Formula, Symmetry, System, Functional, Volume [Å^3/atom], lab value
Sb2S3, "C2/m, No. 12", -, PBE+D3(BJ), 23.8, Sb2S3 (Pnma): volume = 24.41 Å³/atom (diffraction)
ordered NiZr0.5Ti0.5O3, "R3, No. 146", -, SevenNet-l3i5 (machine-learned potential), 11.0, -
ScLuBiAlO6, "R3, No. 146", -, SevenNet-l3i5 (machine-learned potential), 12.4, -
ScSi2NbO8, I-4m2, -2.4% biaxial strain in the (110) plane, LAK, 10.3, -
ZnO, "P42/mnm, No. 136", +1% uniaxial strain along [001], DFT-PBE, 13.0, "unstrained ZnO (P63mc): volume = 11.90 Å³/atom (298 K, diffraction)"
Ti3Ga, "I4/mmm, No. 139", -, DFT-PBEsol, 15.8, Ti3Ga (P63/mmc): volume = 16.54 Å³/atom (diffraction)
CdHg4SeTe4, R-3m, -, DFT-r2SCAN, 27.3, -
NaLaZr2O6, Imm2, -, DFT-PBEsol, 13.4, -
Sr2ZnWO6, "Fm-3m, No. 225", -, DFT-PBEsol, 12.5, volume = 12.59 Å³/atom (diffraction)
LiBSiO4, "I-4, No. 82", -, DFT-PBEsol, 9.5, volume = 9.29 Å³/atom (diffraction)
Co3NiSi8, "I4/mmm, No. 139", +2.25% biaxial strain in the (001) plane, GFN1-xTB (tight binding), 14.1, -
Zr3GeO8, C2/m, -, MACE-MPA-0 (machine-learned potential), 12.4, Zr3GeO8 (I-42m): volume = 10.91 Å³/atom (diffraction)